According to TPSS, L12 TiIr$_{3}$ (Pm$\bar{3}$m, #221) (at 4 GPa) has a volume per atom of 14.2 Å3/atom. Experimentally, TiIr3 (Pm-3m) at ambient pressure has a volume of 14.36 Å³/atom (diffraction).
According to BLYP, CsOsBr$_{6}$ (cesium osmium bromide) (R$\bar{3}$m, #166) has a volume per atom of 40.9 Å3/atom.
At the DFT-r2SCAN level, CaScAl$_{6}$ intermetallic (P4/mmm, #123) (+3% biaxial strain in the (001) plane) shows a volume per atom of 19.1 Å3/atom.
According to DFT-PBEsol, GeSb$_{3}$ (R$\bar{3}$m, #166) has a volume per atom of 27.2 Å3/atom.
At the DFT-r2SCAN level, reidite (ZrSiO$_{4}$) (I4$_{1}$/a, #88) (+1.5% biaxial strain in the (110) plane) shows a volume per atom of 10.1 Å3/atom. Experiment gives unstrained ZrSiO4 (I41/a) a volume of 10.09 Å³/atom (diffraction).
According to DFT-PBEsol, Ta4VWMn2 (P4/mmm) (+2% biaxial strain in the (001) plane) has a volume per atom of 15.4 Å3/atom.
According to r2SCAN+D3(BJ)-ATM, C$_{2}$H$_{6}$Te$_{6}$ (P2$_{1}$/c, #14) has a volume per atom of 21.7 Å3/atom.
At the DFT-r2SCAN level, La$_{3}$Cu$_{2}$Ge$_{4}$ (lanthanum copper germanide) (C2/m, #12) (-1.2% uniaxial strain along [100]) shows a volume per atom of 22.3 Å3/atom.
At the DFT-r2SCAN level, In2Sc3N5 (R3m) shows a volume per atom of 15.0 Å3/atom.
At the GFN1-xTB (tight binding) level, W$_{2}$MoReSe$_{8}$ (tungsten molybdenum rhenium selenide) (Imm2, #44) (+2% biaxial strain in the (010) plane) (remark: doubtful: it relaxed to a cell whose proportions differ from the given one's by over 8%) shows a volume per atom of 19.7 Å3/atom.
According to DFT-PBEsol, Sc8VCu2 (C2/m) has a volume per atom of 20.2 Å3/atom.
At the PET-OMAD-S+D3(BJ) (machine-learned potential) level, C$_{18}$H$_{12}$N$_{2}$S$_{2}$ (P$\bar{1}$, #2) (at 4 GPa) shows a volume per atom of 8.4 Å3/atom.
At the DFT-r2SCAN level, Ba2BiBr (R-3m) (-3% biaxial strain in the (0001) plane) shows a volume per atom of 42.5 Å3/atom.
According to DFT-r2SCAN, ZrAu$_{2}$ intermetallic (Cmmm, #65) has a volume per atom of 18.5 Å3/atom.
At the DFT-r2SCAN level, ZrIr$_{2}$Co intermetallic (P4/mmm, #123) (-2.4% biaxial strain in the (100) plane) shows a volume per atom of 14.2 Å3/atom.
At the DFT-r2SCAN level, Cd$_{3}$Be$_{2}$Se$_{5}$ (cadmium beryllium selenide) (Imm2, #44) shows a volume per atom of 23.6 Å3/atom.
At the DFT-PBEsol level, RhIn$_{3}$ intermetallic (P4$_{2}$/mnm, #136) (at 8 GPa) shows a volume per atom of 20.1 Å3/atom.
According to DFT-PBEsol, Rb2KNaCu2As2 (Pm) has a volume per atom of 27.5 Å3/atom.
According to vdW-DF, MnCoZn$_{2}$ intermetallic (I4/mmm, #139) (at 3 GPa) has a volume per atom of 13.0 Å3/atom.
At the mBEEF level, TaMoSi$_{2}$C$_{4}$ (P3m1, #156) shows a volume per atom of 11.8 Å3/atom.
At the OFR2 level, Ga2Sc3N5 (I4/mmm) shows a volume per atom of 10.7 Å3/atom.
According to DFT-r2SCAN, TaIrGe (tantalum iridium germanide) (P$\bar{4}$3m, #215) has a volume per atom of 18.7 Å3/atom.
At the SevenNet-l3i5 (machine-learned potential) level, 6H hexagonal perovskite Ba$_{3}$SrTa$_{2}$O$_{9}$ shows a volume per atom of 17.1 Å3/atom. Experimentally, Ba3SrTa2O9 (P63/m) has a volume of 16.35 Å³/atom (diffraction).
At the DFT-PBEsol level, MnZn$_{2}$Al$_{6}$ intermetallic (P$\bar{6}$2c, #190) shows a volume per atom of 14.5 Å3/atom.
At the rVV10 level, CH4N2S (Pmc21) (at 2 GPa) shows a volume per atom of 9.5 Å3/atom.
At the r2SCAN+rVV10 level, Hf2TiNi4Ge4 (Immm) (+1.6% uniaxial strain along [010]) shows a volume per atom of 14.4 Å3/atom.
According to HSE06+D3(BJ), C$_{4}$N$_{5}$S$_{3}$ (P$\bar{1}$, #2) has a volume per atom of 13.5 Å3/atom. In the lab, it shows a volume of 13.91 Å³/atom (293 K, diffraction).
At the DFT-HSE06 level, Hf$_{3}$InP (hafnium indium phosphide) (Cmcm, #63) (+2.4% uniaxial strain along [010]) shows a volume per atom of 21.0 Å3/atom.
According to MACE-MPA-0 (machine-learned potential), BaSbAsO$_{6}$ (P312, #149) has a volume per atom of 15.2 Å3/atom.
According to DFT-HSE06, LaAg3O4 (Pm-3n) has a volume per atom of 14.3 Å3/atom.
At the optB88-vdW level, Cu$_{2}$HgSiO$_{4}$ (Pmn2$_{1}$, #31) shows a volume per atom of 12.3 Å3/atom.
At the DFT-r2SCAN level, UCoP$_{2}$ (uranium cobalt phosphide) (P4/nmm, #129) (+1% uniaxial strain along [001]) (remark: doubtful) shows a volume per atom of 16.2 Å3/atom.